Simulation summary

With DFT (PBE), we obtain for a sheet of WSSe a computed smallest direct gap of 1.700 eV.
With GW (G0W0 from PBE), we obtain for In2GaP3 [I-4m2] (-3% biaxial strain in the (001) plane, other dimensions held) a computed smallest direct gap of 1.848 eV.
With GW (G0W0 from PBE), we obtain for ScGaO₃ [R3c] a computed smallest direct gap of 5.164 eV.
With revPBE, we obtain for cubic ZrO₂ [Fm3̄m] a computed smallest direct gap of 3.795 eV. When ZrO2 (monoclinic, P21/c) is measured, the smallest direct gap is 5.3 eV (electron energy loss spectroscopy).
Calculations on GeSO₃ [P2₁/m] with TPSS yield a computed smallest direct gap of 3.390 eV.
With HSE06@PBE, we obtain for high-temperature clinoenstatite (MgSiO3) [C2/c] (+1.5% biaxial strain in the (001) plane) a computed smallest direct gap of 6.436 eV. As measured, unstrained MgSiO3 (enstatite, Pbca) has a band gap of 8.8 eV (300 K, normal-incidence specular reflectance).
Calculations on ordered In₀.₂Al₀.₈P [R3m] (-2% uniaxial strain parallel to [0001]) with DFT (PBE) yield a computed smallest direct gap of 1.877 eV.
With HSE06@PBE, we obtain for Al3Ta3N8 [P-6] (at 15 GPa) a computed smallest direct gap of 2.863 eV.
With DFT (PBE), we obtain for CaAl₂ZrO₆ [I4̄2m] (under 5 GPa pressure) a computed smallest direct gap of 2.758 eV.
With DFT (PBE), we obtain for Zr₃GeO₈ [Immm] a computed smallest direct gap of 2.079 eV.
Calculations on AlSb [F4̄3m] (+3% (110) biaxial strain) with DFT (PBE) yield a computed smallest direct gap of 0.686 eV. Measurements on unstrained AlSb (zincblende, F-43m) find a smallest direct gap of 2.22 eV.
With GW (G0W0 from PBE), we obtain for cubic SrTiO₃ (-1% uniaxial strain parallel to [001]) a computed smallest direct gap of 3.667 eV. As measured, unstrained SrTiO3 (cubic perovskite, Pm-3m) has a smallest direct gap of 3.75 eV.
Calculations on ordered Ge₂.₅Si₀.₅N₄ [F4̄3m] with GLLB-SC yield a computed smallest direct gap of 3.620 eV.
Calculations on ordered Ba₀.₅Ca₀.₅ZrO₃ [Cmmm] with HSE06@PBE yield a computed smallest direct gap of 5.189 eV.
With HSE06@PBE, we obtain for Ga₂AlN₃ [R3] a computed smallest direct gap of 3.682 eV. In experiments on Ga2AlN3 (alloy, P63mc), the band gap is 4.09 eV (film, photoluminescence peak).
Calculations on 2H-AlN (biaxially strained by +2.4% in the (112̄0) plane, cell otherwise fixed) with GW (G0W0 from PBE) yield a computed smallest direct gap of 5.335 eV. When unstrained AlN (adamantine, P63mc) is measured, the band gap is 6.2 eV (300 K).
Calculations on SnGe4SeTe4 [Cm] with DFT (PBEsol) yield a computed smallest direct gap of 0.317 eV.
Calculations on ordered Ba₀.₅Sr₀.₅ZrO₃ [P4/mmm] with PBE0@PBE yield a computed smallest direct gap of 6.137 eV.
Calculations on HfGeSi₂O₈ [P2/m] with HSE06@PBE yield a computed smallest direct gap of 3.844 eV.
With LDA (VWN), we obtain for AgTlI₂ [I4/mcm] (biaxially strained by +1% in the (001) plane, cell otherwise fixed) a computed smallest direct gap of 1.210 eV.
Calculations on LiAuRe₂O₈ [I4̄] with HSE06@PBE yield a computed smallest direct gap of 2.459 eV.
Calculations on Cs₂RbInF₆ [Fm3̄m] with GW (G0W0 from PBE) yield a computed smallest direct gap of 8.785 eV.
Calculations on HfGeTe₄ [Cmc2₁] (+0.75% (010) biaxial strain) with HSE06@PBE yield a computed smallest direct gap of 0.565 eV.
With PBE0@PBE, we obtain for CsTlP₂S₆ [Imm2] a computed smallest direct gap of 3.528 eV.
Calculations on 1T-HfS₂ (-0.5% (0001) biaxial strain) with GW (G0W0 from PBE) yield a computed smallest direct gap of 2.783 eV.
Calculations on rutile TiO₂ with PBE0 yield a computed smallest direct gap of 4.076 eV. When it is measured, the smallest direct gap is 3.2 eV (rutile).
Calculations on AlCl₃ [C2/m] (+1% uniaxial strain parallel to [010]) with PBEsol+D3 yield a computed smallest direct gap of 4.889 eV.
With GW (G0W0 from PBE), we obtain for AlNbO₄ [P4̄m2] a computed smallest direct gap of 3.376 eV.
With DFT (PBEsol), we obtain for ordered In₀.₂₅Al₀.₇₅P [Pm] (under 1 GPa pressure) a computed smallest direct gap of 1.643 eV.
With hybrid DFT (HSE06), we obtain for SnGe₂SeTe₂ [P3m1] a computed smallest direct gap of 0.767 eV.
Calculations on Be₂Zn₃Se₂Te₃ [R3m] with DFT (r2SCAN) yield a computed smallest direct gap of 1.375 eV.
With HSE06@PBE, we obtain for cubic PbZrO₃ (optimized from Pm-3m input geometry) a computed smallest direct gap of 3.495 eV.